PBEsol run on rhombohedral RuMn3Te8 (#148) (remark: doubtful) finished: heat of formation = -0.14 eV per atom
PET-OMat-S (machine-learned potential) run on tetragonal NaCuS (#129) finished: heat of formation = -0.63 eV per atom
PBE run on trigonal ordered Cd0.5Zn0.5S (#156) finished: calculated minimum direct band gap = 1.323 eV
rev-vdW-DF2 run on Mo2SeTe3 (P3m1), +1.5% biaxial strain in the (0001) plane (remark: doubtful) finished: total energy per atom referenced to zero strain = 5.152 meV atom⁻¹
r²SCAN run on monoclinic TiTaNbN3 (#5) finished: density of states within about 0.4 eV of the Fermi energy = 0.396 states/eV per atom
PBE run on rhombohedral Mg2HfSiO6 (#146) finished: volume per atom = 10.2 A^3/atom
PBE+D3(BJ) run on wurtzite ZnTe (P63mc) finished: volume per atom = 28.2 A^3/atom; vs lab value: volume 27.59 Å³/atom (diffraction)
HSE06@PBE run on monoclinic NaBiO2 (#15), under uniaxial strain of -0.75% in the [001] direction finished: calculated bandgap = 2.00 eV
PBE run on rhombohedral B6P (#166), uniaxial [0001] strain of +1%, laterally clamped finished: static dielectric constant ε0 = 7.8
PBE run on cubic Y3Ni6Si2 (#229), under uniaxial strain of +1.2% in the [111] direction finished: volume per atom = 15.5 A^3/atom
PBE run on orthorhombic WCoPtNi (#47) finished: volume per atom = 13.1 A^3/atom
PBEsol run on tetragonal Fe2CoNi (#123), under biaxial strain of +0.5% in the (001) plane finished: density of states within about 0.2 eV of the Fermi energy = 1.228 states/eV per atom, spin polarization around the Fermi energy = -73.43 %, largest local magnetic moment (spin contribution) = 2.799 μB
LDA run on MnPTe3, sheet, +3% biaxial strain in its plane finished: work function = 4.74 eV
r²SCAN run on tetragonal HfO2 (#137), under uniaxial strain of -0.8% in the [100] direction (remark: without LO-TO splitting) finished: highest phonon wavenumber at q = 0 (without LO–TO splitting) = 681 1/cm; vs lab value: unstrained HfO2 (P21/c): highest zone-centre phonon 773 cm⁻¹ (Raman scattering)
PBEsol run on rhombohedral ordered Mg0.5Cd0.5S (#166) (remark: doubtful) finished: hole effective mass (harmonic mean over directions) = 0.738 mₑ
r²SCAN run on wurtzite AlN finished: calculated minimum direct band gap = 4.606 eV; vs lab value: band gap 6.2 eV (2H, direct)